{"compound": "gray selenium", "system": "(0001) biaxial strain, ε∥ = +3%, ε⊥ = 0", "method": "rVV10", "lowest zone-centre optic mode frequency (negative when imaginary) [1/cm]": 102.0}
{"compound": "vanadium monoxide", "space_group": "I-4m2, no. 119", "method": "PBE", "theoretical bandgap energy [eV]": 0.0}
{"compound": "Ba2Cl3Hf2P3", "space_group": "P-6m2, no. 187", "method": "PBE", "D(E) averaged from about 0.2 eV below to about 0.2 eV above EF [states/eV per atom]": 0.226}
{"compound": "BiLiS2", "space_group": "Amm2, no. 38", "method": "PBEsol", "volumetric mass density [g/cm³]": 5.288, "mean nearest-neighbour (NN) spacing [Å]": 2.583, "unit cell dimension a [Å]": 3.911, "length of lattice vector b [Å]": 3.600, "c [Å]": 12.49, "mean distance d_avg of the 5 nearest atoms from the Li site [Å]": 2.687}
{"compound": "HfPtSe4", "space_group": "P2/m, no. 10", "system": "(100) biaxial strain, ε = +0.5%", "method": "r²SCAN+D3(BJ)", "strain energy per atom [meV atom⁻¹]": 0.455, "direction-averaged in-plane stress σip (positive for tension) [GPa]": 0.627}
{"compound": "Ga5AlP6", "space_group": "P3m1", "method": "HSE06@PBE", "theoretical bandgap energy [eV]": 2.2}
{"compound": "barium peroxide", "space_group": "Pnma, no. 62", "system": "pressure: 4.5 GPa", "method": "LAK", "remark": "doubtful", "electron effective mass [m0]": 2.05}
{"compound": "Ba2ZrTiO6", "space_group": "Pmm2", "method": "PW91", "theoretical bandgap energy [eV]": 2.4, "lab value": "Ba2ZrTiO6 (alloy, Pm-3m): band gap 3.3 eV (diffuse reflectance)"}